Computed values

In2O3 (#164)
functional: WC
computed lowest direct band-gap energy E_dir: 0.715 eV
experiment: In2O3 (Ia-3): band gap 2.7 eV

Ga3AlP4 (Cm), +3% biaxial strain in the (001) plane
functional: GW (G0W0 from PBE)
computed lowest direct band-gap energy E_dir: 1.837 eV

Li2P3 (C2/m)
functional: HSE06@PBE
computed lowest direct band-gap energy E_dir: 1.472 eV

ScGaN2 (#156), keeping the InGaN2 lattice
functional: LDA
computed lowest direct band-gap energy E_dir: 2.315 eV

SnGe4Si (#44), +2% (001) biaxial strain
functional: HSE06
computed lowest direct band-gap energy E_dir: 0.215 eV

SnS2 (#227), ε_biax = +1% in the (001) plane, all other strains zero
functional: HSE06@PBE
computed lowest direct band-gap energy E_dir: 2.074 eV
experiment: unstrained SnS2 (P-3m1): smallest direct gap 2.88 eV (optical measurement)

NaSbTe2 (#166), +3.6% axial strain in the [0001] direction
functional: PBE+D3(BJ)
computed lowest direct band-gap energy E_dir: 1.112 eV
experiment: unstrained NaSbTe2 (alloy, Fm-3m): band gap 0.47 eV

HfZrSnS6 (P3m1)
functional: GLLB-SC
computed lowest direct band-gap energy E_dir: 2.467 eV

1T-HfSe2, +0.75% [11-20]/[0001] shear strain
functional: optB88-vdW
computed lowest direct band-gap energy E_dir: 1.530 eV
experiment: unstrained HfSe2 (1T, P-3m1): smallest direct gap 2.02 eV (reflectivity)

Rb2Ge2Cl3Br3 (P-4m2)
functional: rSCAN
computed lowest direct band-gap energy E_dir: 0.565 eV

LaTiBiO6 (P312)
functional: GW (G0W0 from PBE)
computed lowest direct band-gap energy E_dir: 2.972 eV

HfCl4 (#13), -2% axial strain in the [001] direction
functional: HSE06@PBE
computed lowest direct band-gap energy E_dir: 5.511 eV